Computed values

At the SevenNet-l3i5 (machine-learned potential) level, SrMg₅ [P6/mmm] shows a formation energy of -0.04 eV atom⁻¹.
At the TPSS level, Ag₇Ga₂ [P3̄m1] (-1% strain applied along the [0001] axis) shows a density of states within about 0.2 eV of the Fermi energy of 0.280 states/eV per atom.
At the HSE level, Ta₃NbW₂Ag₂ [Pmm2] shows a density of states within about 0.2 eV of the Fermi energy of 0.668 states/eV per atom.
According to DD-r²SCANH, Ge₂N₂O [Cmc2₁] (sheared by +3.38% between the [100] and [010] axes) has a calculated band-gap energy of 5.49 eV.
At the HSE level, Mn₃Co [P6₃/mmc] (P = 2 GPa) shows an atomic volume of 9.9 Å³/atom.
At the r²SCAN+rVV10 level, ordered SnSe₀.₂₅S₀.₇₅ [Cm] (Cm-type order, 50% pairs of dissimilar atoms) shows an atomic volume of 25.0 Å³/atom.
According to r²SCAN+D3(BJ), C14H10 [P21] has a lowest ω_opt(Γ) (< 0 if imaginary) of 28.60 1/cm.
At the HSE level, Hf₂RuPdP₂ [Pmm2] shows an atomic volume of 17.4 Å³/atom.
According to r²SCAN, AuGaO2 [P63/mmc] has a lowest ω_opt(Γ) (< 0 if imaginary) of 30.43 1/cm.
At the r²SCAN level, Sr₄TaNbO₉ [P3c1] shows an electron effective mass of 2.72 mₑ.
At the HSE level, Hf₂Pt₃Cu₃ [Pmmm] (P = 6 GPa) shows a calculated band-gap energy of 0.00 eV.
According to GGA-PBEsol, Sr₃Al₂Ge₂ [Immm] (biaxial ε_∥ = -0.75%, (100) plane) has an atomic volume of 27.2 Å³/atom.
At the r²SCAN level, FePdB2 [Imma] (spins alternating (010) planes) (remark: doubtful: it includes the strain energy of another functional's geometry) shows an energy relative to the ferromagnetically initialized state of -74.65 meV per Fe atom.
At the PET-MAD-S 1.6 (machine-learned potential) level, HfZrTiN₃ [P2₁/m] shows a compression modulus of 223 GPa.
According to SCAN, Fe₇AlN₂ [P4/mmm] (lattice fixed to that of Fe₇InN₂) has a calculated band-gap energy of 0.00 eV.
As measured, RbUF6 (C2/m) has a formation enthalpy of -2720 kJ/mol (298.15 K, solution calorimetry). According to r²SCAN, RbUF₆ [R3̄] has a formation energy of -3.72 eV atom⁻¹.